First-principles data

We ran r2SCAN on rhombohedral TiBaO₃ (+1.6% (112̄0) biaxial strain, out-of-plane dimension fixed) and found that its E(ε) − E(0) is 5.472 meV atom⁻¹ and its mean in-plane stress σ∥ (positive = tensile) is 4.005 GPa.
When In₂LiSbTe₂ [I4̄m2] (+1.5% equibiaxial strain in (110)) is calculated with PBEsol+D3(BJ), the mean atomic volume is 31.8 Å^3/atom.
We ran SOGGA11 on In₆CdZn₂Y₃ [C2/m] (uniaxially strained by -1% along [010]) and found that its mean atomic volume is 24.3 Å^3/atom.
We ran PBEsol on chalcopyrite AlAgSe₂ (uniaxially strained by +1% along [100]) and found that its lowest optical-branch frequency at the BZ center (negative for an imaginary mode) is 24.31 cm-1.
We ran mBJ on KBaSb [P4/nmm] and found that its 50th-percentile optical transition energy is 3.698 eV.
We ran r2SCAN on ScMnFe4 [F-43m] and found that its formation energy per atom is -0.03 eV atom⁻¹.
We ran r2SCAN+D3(BJ)+SOC on In₃Ag₆Nb₂Ta [Cmmm] and found that its mean atomic volume is 18.1 Å^3/atom.
We ran PET-OMAD-S (machine-learned potential) on PbSiAs₂ [I4̄2d] (remark: doubtful: the cell is unstable against strain in DFT) and found that its C11 is 94.57 GPa, its C12 is 59.16 GPa, its C13 is 37.57 GPa, its C33 is 33.93 GPa and its C44 is 9.60 GPa.
When TlTeS [P1] is calculated with MACE-MPA-0 (machine-learned potential), the formation energy per atom is -0.19 eV atom⁻¹.
We ran r2SCAN+rVV10 on ordered Hf₁.₅Zr₀.₅ZnIn [I4mm] and found that its formation energy per atom is -0.26 eV atom⁻¹.
When SnSe₂ [R3̄m] is calculated with HSE06+D3(BJ), the calculated band gap is 0.73 eV. Experimentally, SnSe2 (phase not stated) has a band gap of 1.0 eV (single crystal, indirect, forbidden transitions, optical absorption).
When MnAsSe₄ [P1̄] is calculated with rVV10, the electronic DOS in a window of about ±0.4 eV centered on the Fermi energy is 0.422 states/eV per atom, the spin polarisation near the Fermi level is 14.12 % and the highest spin magnetic moment among all atomic sites is 2.777 μ_B.
When SnGeSi [P3m1] is calculated with HSE06 (remark: without LO-TO splitting), the ω_max(Γ) is 464 cm-1.
We ran LDA on CaSiO3 [Imma] and found that its mean atomic volume is 8.9 Å^3/atom. Measurements on CaSiO3 (P-1) find a volume of 13.36 Å³/atom (diffraction).
When Y3CuZn2 [P-3m1] (on the lattice of Y3AuZn2) is calculated with WC, the electronic DOS in a window of about ±0.2 eV centered on the Fermi energy is 1.041 states/eV per atom.
We ran r2SCAN on Al₂Sr₃As₄ [C2/c] (P = 1.5 GPa) and found that its maximum first-shell bond length around strontium is 3.951 Å and its relative volume change is -2.844 %.